With SCAN, we obtain for ordered ZnS₀.₇₅Se₀.₂₅ [P3m1, #156] (remark: doubtful: the cell isn't fully relaxed) a formation energy from the elements of -0.90 eV per atom. With DFT (PBE), we obtain for ordered Ta₀.₅Nb₀.₅P [Cm, #8] (pressurized to 12 GPa) a calculated band gap Eg of 0.00 eV. Calculations on h-BN [P63/mmc] (at 1 GPa) with r²SCAN+rVV10 (remark: doubtful) yield a mh* (harmonic average over directions) of 0.965 m0. Calculations on Lu₅Ni₂Sb [I4/mcm, #140] with DFT (PBE) yield a cell volume per atom of 22.8 Å^3/atom. Calculations on ordered Sn₀.₅Si₀.₅O₂ [I-4m2, #119] with DFT-LDA yield a bulk modulus B of 199 GPa. Calculations on ordered GeS₀.₁₂₅Se₀.₅Te₀.₃₇₅ [Pm, #6] with rev-vdW-DF2 yield a cell volume per atom of 25.0 Å^3/atom. Calculations on ordered Cs₀.₅Li₁.₅S [P-3m1, #164] (-1% isotropic strain within the (0001) plane) with PW91 yield a calculated band gap Eg of 2.70 eV. In experiments on SiO2 (P42/mnm), the optical gap is 8.75 eV (single crystal, 290 K, optical absorption threshold). Calculations on SiO2 [Cc] with GW (G₀W₀@PBE) yield a calculated direct band gap of 8.702 eV.